Relaxed structures from a DFT study of interstitial Ru in CdTe (F-43m)

They can include metastable forms and reference structures, such as a clean host or a free molecule. Learned potentials proposed many of the starting structures, and made any amorphous part.

A periodic cell (Cd64RuTe64, atomic moments summing to 1.8 μB), relaxed in r2SCAN+rVV10:
129
Lattice="-13.0339 0 13.0339 0 13.0339 13.0339 -13.0339 13.0339 0" pbc="T T T"
Cd -0.038 3.278 3.293
Cd -6.371 3.414 3.275
Cd -9.774 6.515 3.262
Cd -6.487 9.742 3.291
Cd -9.793 13.019 3.266
Te -8.149 8.12 4.911
Te -11.415 11.388 4.907
Te -14.69 14.651 4.912
Te -4.81 4.962 5.102
Ru -2.794 6.949 6.042
Cd -13.03 6.519 6.515
Cd -16.291 9.785 6.514
Cd -9.771 9.768 6.525
Cd -13.037 13.037 6.523
Cd -6.692 6.424 6.617
Cd -16.391 16.109 6.619
Te -4.835 7.965 8.089
Te -8.122 11.406 8.127
Te -11.409 14.699 8.122
Te -14.866 17.995 8.063
Te -8.266 4.794 8.246
Te -11.402 8.138 8.156
Te -14.669 11.409 8.156
Te -18.02 14.538 8.247
Cd -13.053 16.442 9.633
Cd -0.038 9.738 9.741
Cd -6.399 9.77 9.655
Cd -9.752 13.071 9.737
Cd -13.016 3.264 9.767
Cd -16.282 6.53 9.766
Cd -9.823 6.52 9.842
Cd -19.54 9.803 9.767
Cd -13.018 9.794 9.767
Cd -16.287 12.995 9.843
Cd -19.62 16.227 9.841
Cd -16.391 19.457 9.936
Te -8.056 8.154 11.313
Te -14.65 14.766 11.302
Te -14.65 8.157 11.398
Te -11.377 11.436 11.37
Te -4.871 11.407 11.379
Te -8.123 14.687 11.38
Te -11.405 17.944 11.372
Te -14.69 21.151 11.404
Te -11.439 4.878 11.456
Te -17.924 11.373 11.46
Te -21.252 14.59 11.463
Te -18.019 17.827 11.515
Cd -9.659 9.818 12.918
Cd -13.005 13.158 12.915
Cd -16.268 3.275 13.013
Cd -19.543 6.544 13.012
Cd -3.271 9.766 13.025
Cd -6.482 13.07 13.009
Cd -9.747 16.333 13.004
Cd -13.041 19.546 13.028
Cd -9.79 22.798 13.041
Cd -13.052 26.052 13.046
Cd -13.07 6.537 13.064
Cd -6.583 6.516 13.074
Cd -16.274 9.739 13.068
Cd -19.585 12.99 13.077
Cd -16.291 16.236 13.068
Cd -22.855 16.261 13.072
Te -11.282 8.159 14.541
Te -14.645 11.522 14.543
Te -8.114 11.439 14.638
Te -11.375 14.699 14.633
Te -14.682 4.897 14.683
Te -17.907 8.115 14.684
Te -21.196 11.351 14.709
Te -24.489 14.642 14.707
Te -17.926 14.61 14.686
Te -4.866 14.7 14.666
Te -21.231 17.907 14.69
Te -14.671 17.91 14.658
Te -8.116 17.943 14.664
Te -17.936 21.171 14.657
Te -11.417 21.161 14.671
Te -14.686 24.419 14.672
Cd -12.651 10.151 15.926
Cd -9.803 6.533 16.321
Cd -16.19 6.609 16.34
Cd -6.512 9.793 16.276
Cd -16.279 13.002 16.324
Cd -3.268 13.036 16.292
Cd -9.65 13.17 16.264
Cd -19.541 16.297 16.268
Cd -13.021 16.303 16.277
Cd -16.295 19.553 16.284
Cd -13.04 22.805 16.296
Te -14.36 8.502 17.589
Te -17.905 11.377 17.948
Te -11.274 11.533 17.912
Te -21.179 14.663 17.898
Te -14.653 14.667 17.906
Te -8.038 14.775 17.914
Te -24.46 17.934 17.934
Te -17.921 17.919 17.912
Te -11.401 17.912 17.927
Te -21.174 21.188 17.907
Te -14.669 21.173 17.924
Te -17.933 24.442 17.927
Cd -13.093 6.622 19.423
Cd -16.216 9.702 19.464
Cd -9.807 9.738 19.534
Cd -19.544 13.049 19.523
Cd -13.077 13 19.533
Cd -6.583 12.996 19.547
Cd -22.793 16.308 19.52
Cd -16.283 16.3 19.539
Cd -19.543 19.563 19.538
Cd -9.817 16.236 19.55
Te -14.696 11.371 21.159
Te -11.439 14.611 21.181
Te -17.91 14.664 21.163
Te -21.174 17.933 21.162
Te -14.656 17.92 21.178
Te -24.468 21.149 21.153
Te -17.92 21.187 21.177
Te -21.232 24.406 21.184
Cd -16.27 13.048 22.793
Cd -19.525 16.319 22.78
Cd -22.795 19.579 22.789
Cd -22.865 26.02 22.832
Te -14.648 14.662 24.432
Te -17.909 17.935 24.429
Te -21.177 21.199 24.428
Te -24.494 24.384 24.449

A periodic cell (Cd64RuTe64, atomic moments summing to 1.8 μB), relaxed in r2SCAN+rVV10:
129
Lattice="-13.0339 0 13.0339 0 13.0339 13.0339 -13.0339 13.0339 0" pbc="T T T"
Cd -9.796 6.553 3.266
Cd -13.044 9.82 3.266
Cd -6.483 9.764 3.286
Cd -6.502 3.454 3.408
Te -14.546 14.531 4.772
Te -8.118 8.122 4.902
Te -11.351 11.386 4.886
Te -4.66 4.971 4.997
Cd -16.181 16.075 6.407
Cd -6.519 0.011 6.512
Cd -13.042 6.537 6.521
Cd -3.287 9.61 6.543
Cd -9.737 9.749 6.53
Cd -16.289 9.796 6.513
Cd -12.96 13.004 6.531
Cd -6.52 6.611 6.661
Ru -3.805 6.813 7.057
Te -14.776 18.013 7.915
Te -8.16 4.884 8.142
Te -14.654 11.42 8.141
Te -8.267 11.549 8.149
Te -17.902 14.659 8.127
Te -11.521 14.81 8.149
Te -11.412 8.166 8.153
Te -5.18 8.551 8.42
Cd -6.487 3.287 9.742
Cd -0.03 9.762 9.74
Cd -13.041 3.266 9.781
Cd -16.285 6.528 9.768
Cd -9.771 6.536 9.751
Cd -3.419 6.622 9.771
Cd -19.54 9.79 9.761
Cd -13.034 9.809 9.786
Cd -16.289 13.043 9.776
Cd -9.894 13.203 9.778
Cd -13.193 16.491 9.754
Cd -6.873 10.17 10.131
Te -11.37 4.877 11.38
Te -14.649 8.152 11.398
Te -17.904 11.399 11.4
Te -11.418 11.462 11.404
Te -21.139 14.644 11.356
Te -14.686 14.725 11.381
Te -8.165 14.718 11.422
Te -17.923 17.921 11.416
Te -11.429 17.971 11.393
Te -14.684 21.156 11.371
Te -8.231 8.154 11.489
Te -4.89 11.549 11.523
Cd -19.535 6.54 13.026
Cd -12.983 6.531 12.99
Cd -6.497 6.536 13.031
Cd -22.802 9.776 13.024
Cd -16.274 9.78 13.036
Cd -3.273 9.751 12.994
Cd -19.547 13.025 13.025
Cd -13.044 13.11 13.017
Cd -22.767 16.268 12.985
Cd -9.79 16.36 13.044
Cd -13.047 19.589 13.048
Cd -9.835 9.843 13.09
Cd -6.522 13.202 13.149
Cd -16.313 16.301 13.067
Te -14.585 4.845 14.58
Te -14.657 11.446 14.64
Te -24.385 14.625 14.609
Te -21.162 17.91 14.626
Te -14.662 24.421 14.61
Te -17.894 8.145 14.663
Te -11.423 8.163 14.68
Te -21.146 11.37 14.658
Te -8.147 11.461 14.675
Te -17.933 14.653 14.672
Te -11.41 14.713 14.667
Te -14.672 17.942 14.668
Te -8.138 17.972 14.684
Te -17.929 21.201 14.67
Te -11.415 21.21 14.669
Te -4.891 14.807 14.777
Cd -16.202 6.482 16.182
Cd -9.734 6.532 16.24
Cd -3.273 13.006 16.22
Cd -26.01 16.268 16.234
Cd -13.031 9.841 16.286
Cd -6.529 9.81 16.291
Cd -22.774 13.019 16.269
Cd -16.304 13.028 16.302
Cd -9.762 13.109 16.299
Cd -19.563 16.297 16.293
Cd -13.054 16.322 16.308
Cd -16.299 19.571 16.299
Te -24.354 17.879 17.844
Te -14.612 8.103 17.869
Te -17.869 11.361 17.948
Te -11.387 11.447 17.914
Te -21.156 14.634 17.925
Te -14.67 14.666 17.921
Te -8.124 14.724 17.942
Te -17.924 17.925 17.914
Te -11.412 17.941 17.928
Te -21.175 21.187 17.906
Te -14.662 21.198 17.919
Te -17.916 24.454 17.913
Cd -9.781 9.781 19.528
Cd -19.502 13.009 19.546
Cd -22.781 16.273 19.541
Cd -16.295 16.3 19.546
Cd -25.957 19.518 19.456
Cd -19.547 19.562 19.541
Cd -13.056 13.028 19.555
Cd -9.814 16.297 19.567
Te -14.692 11.36 21.128
Te -17.927 14.675 21.183
Te -11.423 14.652 21.185
Te -21.178 17.93 21.168
Te -14.662 17.925 21.176
Te -24.439 21.18 21.153
Te -17.914 21.186 21.17
Te -21.177 24.434 21.159
Cd -16.29 13.011 22.758
Cd -9.776 13.024 22.795
Cd -19.555 16.319 22.813
Cd -22.804 19.573 22.792
Te -14.665 14.635 24.413
Te -17.909 17.929 24.437
Te -21.167 21.184 24.425
Te -24.436 24.404 24.403
Cd -13.013 13.02 26.03
Cd -16.282 16.273 26.038

A periodic cell (Cd27RuTe27, atomic moments summing to 1.8 μB), relaxed in r2SCAN+rVV10:
55
Lattice="9.7754 0 -9.7754 0 9.7754 -9.7754 9.7754 9.7754 0" pbc="T T T"
Te 11.368 11.408 -17.959
Te 14.609 14.661 -17.941
Te 17.898 17.927 -17.947
Cd 16.241 13.047 -16.313
Cd 19.474 16.284 -16.302
Te 11.462 8.113 -14.788
Te 8.137 11.384 -14.69
Te 14.626 11.398 -14.688
Te 11.365 14.675 -14.7
Te 17.865 14.655 -14.673
Te 14.632 17.934 -14.698
Cd 13.04 13.106 -13.084
Cd 16.245 16.32 -13.058
Cd 9.722 9.804 -13.024
Ru 12.321 9.078 -12.443
Te 14.731 8.164 -11.498
Te 11.363 4.88 -11.419
Te 8.095 8.144 -11.428
Te 4.848 11.403 -11.436
Te 17.921 11.43 -11.424
Te 11.389 11.55 -11.425
Te 8.09 14.67 -11.422
Te 14.642 14.684 -11.417
Te 11.374 17.918 -11.439
Cd 12.997 3.264 -9.803
Cd 9.734 6.538 -9.802
Cd 16.248 6.53 -9.757
Cd 6.462 9.77 -9.814
Cd 12.952 9.782 -9.787
Cd 16.257 13.042 -9.803
Cd 12.972 16.289 -9.795
Cd 9.663 13.046 -9.739
Te 8.114 4.874 -8.17
Te 4.867 8.112 -8.195
Te 11.356 8.137 -8.158
Te 8.075 11.368 -8.152
Te 14.625 11.378 -8.203
Te 11.348 14.657 -8.161
Cd 3.267 9.802 -6.612
Cd 16.267 9.796 -6.553
Cd 13.006 13.027 -6.579
Cd 9.751 3.266 -6.539
Cd 6.491 6.518 -6.542
Cd 12.998 6.539 -6.533
Cd 9.745 9.781 -6.533
Te 4.889 4.825 -4.941
Te 8.131 8.124 -4.923
Te 11.376 11.408 -4.928
Cd 6.514 3.238 -3.28
Cd 3.283 6.4 -3.286
Cd 9.742 6.513 -3.268
Cd 6.573 9.832 -3.319
Cd 12.999 9.791 -3.292
Cd 9.76 13.052 -3.298
Cd 9.753 9.778 -0.031

A periodic cell (Cd27RuTe27, charge -1, atomic moments summing to 0.9 μB), relaxed in r2SCAN+rVV10 with forces of up to 0.11 eV/Å left:
55
Lattice="9.7754 0 -9.7754 0 9.7754 -9.7754 9.7754 9.7754 0" pbc="T T T"
Te 11.474 11.392 -18.012
Te 14.721 14.639 -17.977
Te 18.007 17.896 -17.994
Cd 19.329 16.259 -16.107
Te 14.756 17.989 -14.92
Te 11.437 8.12 -14.785
Te 8.215 11.448 -14.767
Te 11.46 14.697 -14.759
Te 14.643 11.439 -14.653
Te 17.703 14.679 -14.47
Cd 9.934 9.874 -13.165
Cd 16.296 9.819 -13.05
Cd 13.134 13.223 -13.026
Cd 6.289 6.836 -12.852
Cd 3.495 9.497 -12.888
Te 11.419 4.865 -11.492
Te 8.344 8.22 -11.533
Te 4.957 11.481 -11.507
Te 11.463 11.502 -11.456
Te 8.199 14.678 -11.454
Te 14.66 8.145 -11.446
Te 17.897 11.434 -11.396
Te 14.508 14.909 -11.26
Te 11.41 17.758 -11.342
Ru 4.189 7.729 -10.688
Cd 6.362 9.539 -10.011
Cd 6.489 3.439 -9.883
Cd 9.848 6.552 -9.856
Cd 13.049 9.829 -9.824
Cd 9.589 12.854 -9.82
Cd 12.472 15.999 -9.159
Te 8.215 4.921 -8.221
Te 11.41 8.203 -8.198
Te 7.962 11.197 -8.22
Te 14.678 11.498 -8.234
Te 4.846 8.013 -8.135
Te 11.012 14.241 -7.77
Cd 6.623 0.099 -6.71
Cd 9.866 3.287 -6.626
Cd 6.6 6.53 -6.56
Cd 13.074 6.545 -6.643
Cd 3.342 9.802 -6.584
Cd 9.765 9.842 -6.522
Cd 6.576 13.01 -6.529
Cd 13.047 12.829 -6.341
Te 4.901 4.889 -4.966
Te 8.139 8.161 -4.891
Te 11.457 11.182 -4.706
Cd 6.589 3.324 -3.351
Cd 9.831 6.546 -3.351
Cd 3.27 6.528 -3.325
Cd 9.757 13.003 -3.34
Cd 3.308 3.286 -0.084
Cd 6.547 6.535 -0.052
Cd 9.842 9.788 -0.106

A periodic cell (Cd27RuTe27, charge +1, atomic moments summing to 2.6 μB), relaxed in r2SCAN+rVV10 with forces of up to 0.14 eV/Å left:
55
Lattice="9.7754 0 -9.7754 0 9.7754 -9.7754 9.7754 9.7754 0" pbc="T T T"
Cd 16.269 16.266 -19.468
Te 11.342 11.441 -17.927
Te 14.59 14.669 -17.908
Te 17.883 17.957 -17.918
Cd 16.265 13.077 -16.304
Cd 19.438 16.271 -16.293
Te 11.415 8.194 -14.763
Te 14.626 11.445 -14.662
Te 8.072 11.463 -14.712
Te 11.339 14.714 -14.675
Te 14.614 17.958 -14.666
Te 17.858 14.674 -14.63
Cd 9.611 9.814 -13.097
Cd 13.022 13.15 -13.083
Cd 19.507 13.043 -13.042
Cd 16.217 16.331 -13.035
Ru 12.388 9.182 -12.414
Te 11.342 11.527 -11.458
Te 11.331 4.87 -11.38
Te 8.095 8.16 -11.425
Te 14.724 8.21 -11.427
Te 4.846 11.429 -11.413
Te 17.888 11.444 -11.385
Te 8.1 14.694 -11.409
Te 14.608 14.711 -11.393
Te 11.36 17.963 -11.407
Cd 6.472 3.317 -9.79
Cd 12.994 3.266 -9.776
Cd 9.716 6.553 -9.789
Cd 6.465 9.8 -9.803
Cd 19.516 9.812 -9.779
Cd 12.967 16.345 -9.778
Cd 12.945 9.835 -9.666
Cd 9.645 13.099 -9.687
Te 8.081 4.928 -8.152
Te 4.856 8.159 -8.17
Te 14.616 11.455 -8.154
Te 11.336 8.146 -8.137
Te 8.082 11.385 -8.134
Te 11.359 14.692 -8.14
Cd 3.287 9.876 -6.605
Cd 9.733 3.33 -6.54
Cd 6.476 6.573 -6.513
Cd 12.995 6.562 -6.5
Cd 9.743 9.807 -6.5
Cd 16.225 9.805 -6.534
Cd 12.982 13.073 -6.508
Te 4.854 4.91 -4.895
Te 8.119 8.16 -4.894
Te 11.366 11.427 -4.892
Cd 3.216 0.043 -3.26
Cd 6.562 9.867 -3.313
Cd 6.47 3.297 -3.244
Cd 3.218 6.423 -3.217
Cd 9.743 6.568 -3.24

A periodic cell (Cd27RuTe27, charge +1, atomic moments summing to 2.6 μB), relaxed in r2SCAN+rVV10 with forces of up to 0.12 eV/Å left:
55
Lattice="9.7754 0 -9.7754 0 9.7754 -9.7754 9.7754 9.7754 0" pbc="T T T"
Te 14.661 14.601 -17.956
Te 11.433 11.398 -17.875
Te 17.906 17.869 -17.917
Cd 16.275 13.028 -16.28
Cd 9.802 13.038 -16.248
Te 14.636 17.866 -14.782
Te 11.385 8.092 -14.658
Te 14.666 11.344 -14.683
Te 8.17 11.393 -14.626
Te 17.908 14.627 -14.646
Te 11.428 14.68 -14.629
Cd 12.967 12.89 -13.086
Cd 6.591 6.523 -13.014
Cd 9.768 9.718 -13.028
Cd 16.274 9.747 -13.021
Ru 13.566 16.801 -12.488
Te 11.394 4.842 -11.415
Te 8.147 8.125 -11.363
Te 14.643 8.106 -11.417
Te 11.361 11.347 -11.393
Te 4.893 11.354 -11.391
Te 17.909 11.368 -11.404
Te 14.607 14.513 -11.438
Te 8.098 14.609 -11.398
Te 11.275 17.875 -11.429
Cd 9.788 6.475 -9.78
Cd 13.034 9.751 -9.794
Cd 9.768 13.03 -9.784
Cd 9.736 0.073 -9.664
Cd 6.585 3.234 -9.703
Cd 3.258 6.526 -9.688
Cd 6.532 9.775 -9.735
Te 11.377 8.133 -8.175
Te 14.645 11.377 -8.158
Te 8.172 4.872 -8.109
Te 4.903 8.125 -8.124
Te 8.149 11.409 -8.13
Te 11.394 14.635 -8.149
Cd 6.6 0.081 -6.553
Cd 12.991 6.456 -6.636
Cd 6.494 6.469 -6.499
Cd 3.244 9.722 -6.493
Cd 9.757 9.751 -6.529
Cd 13.02 13.013 -6.522
Cd 9.762 16.257 -6.503
Te 4.863 4.84 -4.888
Te 8.103 8.133 -4.915
Te 11.385 11.369 -4.902
Cd 3.253 0.056 -3.264
Cd 6.484 3.231 -3.261
Cd 3.247 6.485 -3.26
Cd 9.643 6.465 -3.296
Cd 9.772 13.001 -3.253
Cd 3.245 3.227 -0.025
Cd 6.489 6.502 -0.012

A periodic cell (Cd27RuTe27, charge +1, atomic moments summing to 2.6 μB), relaxed in r2SCAN+rVV10:
55
Lattice="9.7754 0 -9.7754 0 9.7754 -9.7754 9.7754 9.7754 0" pbc="T T T"
Te 11.425 11.38 -17.96
Te 14.65 14.63 -17.976
Te 17.889 17.938 -18.032
Cd 9.76 6.621 -16.368
Cd 9.865 13.032 -16.296
Cd 16.22 13.036 -16.283
Cd 13.041 16.248 -16.333
Te 8.125 11.43 -14.754
Te 17.97 14.652 -14.779
Te 14.643 18.01 -14.833
Te 11.431 8.146 -14.72
Te 14.62 11.412 -14.625
Te 11.456 14.644 -14.637
Cd 6.69 6.761 -13.323
Cd 9.792 9.829 -13.161
Cd 13.027 19.512 -13.056
Cd 13.139 13.151 -12.982
Te 11.383 4.854 -11.453
Te 14.63 8.107 -11.456
Te 8.214 8.199 -11.457
Te 17.967 11.32 -11.459
Te 4.867 11.364 -11.453
Te 8.094 14.63 -11.472
Te 15.001 14.792 -11.465
Te 11.43 17.831 -11.447
Te 11.35 11.416 -11.303
Ru 13.055 13.32 -10.138
Cd 6.727 3.261 -9.82
Cd 9.764 6.491 -9.831
Cd 12.965 9.62 -9.796
Cd 6.441 9.695 -9.833
Cd 9.48 12.927 -9.756
Cd 13.048 16.22 -9.839
Cd 9.853 19.519 -9.827
Te 14.532 11.526 -8.345
Te 4.835 8.072 -8.176
Te 11.306 14.51 -8.225
Te 8.21 4.879 -8.111
Te 11.348 8.077 -8.131
Te 7.983 11.276 -8.094
Cd 16.288 9.881 -6.681
Cd 6.495 6.495 -6.557
Cd 3.297 9.798 -6.554
Cd 9.719 9.726 -6.52
Cd 12.949 13.002 -6.445
Te 4.854 4.856 -4.938
Te 8.095 8.091 -4.891
Te 11.347 11.325 -4.888
Cd 6.473 3.23 -3.311
Cd 3.229 6.484 -3.301
Cd 9.759 6.49 -3.297
Cd 6.487 9.763 -3.283
Cd 9.749 13.03 -3.298
Cd 3.249 3.243 -0.057
Cd 6.487 6.492 -0.057

A periodic cell (Cd27RuTe27, charge +1, atomic moments summing to 2.6 μB), relaxed in r2SCAN+rVV10 with forces of up to 0.10 eV/Å left:
55
Lattice="9.7754 0 -9.7754 0 9.7754 -9.7754 9.7754 9.7754 0" pbc="T T T"
Te 11.32 11.447 -17.995
Te 17.862 17.992 -18.002
Te 14.686 14.628 -17.855
Cd 12.923 9.793 -16.416
Cd 6.516 9.753 -16.214
Cd 9.791 13.039 -16.222
Te 11.403 8.164 -14.672
Te 18.101 14.657 -14.664
Te 14.688 11.242 -14.631
Te 8.151 11.39 -14.636
Te 11.466 14.627 -14.628
Te 14.689 17.836 -14.627
Ru 16.018 13.328 -13.332
Cd 6.558 6.471 -13.02
Cd 3.321 9.76 -13.038
Cd 9.774 9.775 -13.007
Cd 6.514 13.031 -13.025
Cd 13.076 13.016 -13.002
Cd 9.787 16.229 -13.038
Te 17.731 11.583 -11.596
Te 11.317 17.992 -11.465
Te 11.46 4.905 -11.355
Te 8.146 8.116 -11.401
Te 14.643 8.076 -11.353
Te 4.901 11.386 -11.392
Te 11.419 11.393 -11.402
Te 8.15 14.633 -11.398
Te 14.684 14.632 -11.243
Cd 19.434 9.898 -9.892
Cd 9.777 6.52 -9.768
Cd 3.141 6.653 -9.788
Cd 6.537 9.773 -9.774
Cd 13.037 9.78 -9.774
Cd 3.317 13.038 -9.754
Cd 9.773 13.012 -9.775
Cd 6.516 16.223 -9.752
Cd 6.536 3.234 -9.56
Te 4.871 8.15 -8.156
Te 11.4 14.666 -8.175
Te 8.189 4.904 -8.079
Te 11.406 8.137 -8.146
Te 14.641 11.342 -8.077
Te 8.144 11.392 -8.132
Cd 0.045 6.677 -6.671
Cd 3.254 3.29 -6.517
Cd 6.479 6.521 -6.512
Cd 13.022 6.527 -6.522
Cd 9.778 9.774 -6.521
Cd 6.558 13.029 -6.475
Te 4.883 4.876 -4.883
Te 8.188 8.08 -4.908
Te 11.457 11.348 -4.907
Cd 3.256 6.525 -3.285
Cd 0.201 3.25 -3.245
Cd 6.535 9.567 -3.235

A periodic cell (Cd27RuTe27, charge +3, net moment 1 μB), relaxed in HSE06:
55
Lattice="9.7754 0 -9.7754 0 9.7754 -9.7754 9.7754 9.7754 0" pbc="T T T"
Cd 13.049 13.042 -19.526
Te 11.448 11.396 -17.873
Te 14.673 14.643 -17.891
Te 17.93 17.861 -17.903
Cd 16.293 13.044 -16.253
Cd 13.031 9.73 -16.227
Te 14.694 11.36 -14.667
Te 11.418 8.105 -14.627
Te 8.175 11.395 -14.592
Te 17.941 14.635 -14.648
Te 11.441 14.652 -14.611
Te 14.633 17.9 -14.56
Ru 12.607 16.688 -13.433
Cd 9.819 3.305 -13.011
Cd 6.726 6.554 -13.007
Cd 9.821 9.728 -13.008
Cd 13.012 12.808 -13.034
Cd 6.515 13.036 -12.99
Te 14.098 15.195 -11.949
Te 17.902 11.378 -11.482
Te 11.43 4.857 -11.373
Te 14.661 8.081 -11.389
Te 8.157 14.637 -11.373
Te 11.481 17.9 -11.406
Te 8.188 8.171 -11.329
Te 4.917 11.402 -11.345
Te 11.382 11.359 -11.348
Cd 9.836 6.507 -9.797
Cd 13.027 9.694 -9.814
Cd 6.506 16.264 -9.769
Cd 6.539 9.785 -9.726
Cd 9.794 13.041 -9.749
Cd 9.638 0.173 -9.631
Cd 3.265 6.552 -9.544
Cd 6.826 2.941 -9.449
Te 8.139 4.957 -8.132
Te 4.937 8.17 -8.079
Te 11.36 8.17 -8.137
Te 8.126 11.45 -8.142
Te 14.574 11.374 -8.142
Te 11.402 14.63 -8.104
Cd 13.059 6.576 -6.668
Cd 6.66 0.172 -6.642
Cd 9.679 3.208 -6.591
Cd 3.264 3.298 -6.452
Cd 0.037 6.499 -6.463
Cd 9.722 9.819 -6.548
Cd 6.471 6.503 -6.435
Te 8.135 8.164 -4.912
Te 11.347 11.425 -4.923
Te 4.898 4.852 -4.838
Cd 3.238 0.248 -3.258
Cd 6.456 9.693 -3.253
Cd 3.257 6.482 -3.24
Cd 9.606 6.566 -3.216

A periodic cell (Cd27RuTe27, charge +2, net moment 4 μB), relaxed in HSE06:
55
Lattice="9.7754 0 -9.7754 0 9.7754 -9.7754 9.7754 9.7754 0" pbc="T T T"
Te 14.701 14.609 -18.007
Te 11.424 11.423 -17.884
Te 17.868 17.86 -17.892
Te 11.406 8.117 -14.673
Te 14.685 11.387 -14.706
Te 17.942 14.614 -14.718
Te 11.484 14.721 -14.691
Te 8.121 11.366 -14.611
Te 14.558 17.788 -14.63
Cd 6.667 6.512 -13.087
Cd 13.043 12.925 -13.075
Cd 9.804 9.737 -13.036
Ru 12.93 16.275 -12.834
Te 11.4 4.86 -11.435
Te 8.153 8.134 -11.404
Te 14.651 8.12 -11.44
Te 4.894 11.382 -11.4
Te 11.397 11.396 -11.43
Te 17.877 11.408 -11.439
Te 8.162 14.64 -11.432
Te 14.674 14.662 -11.443
Te 11.372 17.954 -11.4
Cd 9.787 6.486 -9.822
Cd 6.526 9.765 -9.784
Cd 13.025 9.753 -9.842
Cd 9.768 13.016 -9.796
Cd 3.262 6.528 -9.675
Cd 9.57 0.178 -9.571
Cd 6.577 3.159 -9.631
Te 11.368 8.153 -8.217
Te 8.15 11.386 -8.181
Te 11.392 14.636 -8.177
Te 8.145 4.911 -8.132
Te 4.9 8.153 -8.144
Te 14.592 11.358 -8.133
Cd 13.053 6.509 -6.759
Cd 9.762 9.766 -6.559
Cd 6.525 13.021 -6.564
Cd 6.527 0.042 -6.534
Cd 9.677 3.199 -6.524
Cd 3.231 3.277 -6.508
Cd 0.036 6.505 -6.525
Cd 6.483 6.514 -6.496
Cd 3.252 9.748 -6.5
Te 4.875 4.862 -4.899
Te 8.133 8.153 -4.922
Te 11.364 11.39 -4.926
Cd 3.265 0.123 -3.3
Cd 6.485 3.275 -3.252
Cd 3.254 6.496 -3.278
Cd 9.685 6.523 -3.297
Cd 6.489 9.749 -3.276
Cd 9.781 13.034 -3.269
Cd 6.518 6.512 -0.076
Cd 3.239 3.252 -0.045

A periodic cell (Cd27RuTe27, charge +1, net moment 3 μB), relaxed in HSE06:
55
Lattice="9.7754 0 -9.7754 0 9.7754 -9.7754 9.7754 9.7754 0" pbc="T T T"
Te 14.706 14.639 -17.98
Te 11.405 11.397 -17.9
Te 17.856 17.861 -17.858
Cd 16.211 19.474 -16.21
Te 11.415 14.665 -14.801
Te 11.426 8.141 -14.67
Te 14.685 11.411 -14.686
Te 17.976 14.641 -14.706
Te 8.082 11.329 -14.61
Te 14.53 17.779 -14.533
Cd 13.075 13.043 -13.073
Cd 9.777 3.264 -13.016
Cd 6.69 6.525 -13.042
Cd 9.834 9.784 -13.026
Ru 12.758 16.039 -12.76
Te 11.412 4.88 -11.415
Te 14.669 8.14 -11.43
Te 8.198 8.174 -11.383
Te 4.925 11.445 -11.384
Te 11.435 11.45 -11.437
Te 17.901 11.396 -11.405
Te 8.205 14.683 -11.439
Te 14.796 14.664 -11.412
Te 11.392 18.062 -11.389
Cd 13.014 3.265 -9.777
Cd 9.784 6.491 -9.782
Cd 3.29 6.572 -9.775
Cd 6.538 9.797 -9.778
Cd 13.03 9.785 -9.837
Cd 9.786 13.042 -9.783
Cd 9.625 0.058 -9.622
Cd 6.529 3.144 -9.643
Te 4.913 8.162 -8.156
Te 11.385 8.173 -8.201
Te 8.168 11.418 -8.165
Te 11.438 14.683 -8.205
Te 8.138 4.88 -8.136
Te 14.609 11.33 -8.086
Cd 13.047 6.525 -6.693
Cd 9.648 3.145 -6.521
Cd 3.254 3.314 -6.526
Cd 0.064 6.514 -6.533
Cd 6.518 6.534 -6.513
Cd 3.277 9.776 -6.512
Cd 9.787 9.794 -6.535
Cd 6.534 13.047 -6.533
Te 4.898 4.894 -4.898
Te 8.159 8.162 -4.912
Te 11.387 11.445 -4.924
Cd 3.26 0.164 -3.255
Cd 3.266 6.517 -3.267
Cd 9.781 6.574 -3.285
Cd 6.515 9.776 -3.275
Cd 6.528 3.313 -3.25
Cd 6.535 6.514 -0.065

A periodic cell (Cd27RuTe27, net moment 2 μB), relaxed in HSE06:
55
Lattice="9.7754 0 -9.7754 0 9.7754 -9.7754 9.7754 9.7754 0" pbc="T T T"
Te 11.354 11.353 -17.97
Te 14.622 14.608 -17.982
Te 17.869 17.875 -17.979
Cd 19.481 16.271 -16.332
Cd 16.222 13.074 -16.247
Cd 13.102 16.205 -16.224
Te 11.356 8.108 -14.696
Te 14.617 11.331 -14.712
Te 8.118 11.356 -14.687
Te 11.34 14.612 -14.705
Te 17.864 14.7 -14.632
Te 14.711 17.872 -14.615
Ru 15.155 15.13 -14.175
Cd 9.891 9.89 -13.072
Cd 19.48 13.005 -13.069
Cd 13.08 13.078 -13.112
Cd 6.871 6.901 -12.691
Te 17.868 11.35 -11.456
Te 14.695 14.703 -11.47
Te 11.341 17.875 -11.457
Te 11.361 4.849 -11.442
Te 14.616 8.105 -11.437
Te 4.861 11.354 -11.434
Te 11.482 11.463 -11.4
Te 8.114 14.608 -11.434
Te 8.425 8.403 -11.129
Cd 12.992 16.271 -9.851
Cd 13.034 9.761 -9.774
Cd 9.769 13.032 -9.785
Cd 16.254 13.01 -9.849
Cd 9.893 6.467 -9.661
Cd 6.479 9.888 -9.664
Te 8.109 4.852 -8.193
Te 4.853 8.108 -8.199
Te 14.663 11.393 -8.156
Te 11.392 14.66 -8.161
Te 11.489 8.121 -8.064
Te 8.154 11.46 -8.074
Cd 9.713 3.212 -6.569
Cd 6.481 6.494 -6.562
Cd 3.204 9.717 -6.573
Cd 16.265 9.722 -6.548
Cd 9.778 9.758 -6.521
Cd 13.013 13.022 -6.538
Te 4.865 4.861 -4.911
Te 8.111 8.106 -4.938
Te 11.394 11.39 -4.889
Cd 6.485 3.223 -3.288
Cd 3.218 6.492 -3.292
Cd 9.717 6.474 -3.304
Cd 6.471 9.724 -3.304
Cd 12.999 9.718 -3.285
Cd 3.207 3.209 -0.059
Cd 6.472 6.473 -0.051
Cd 9.725 9.743 -0.046
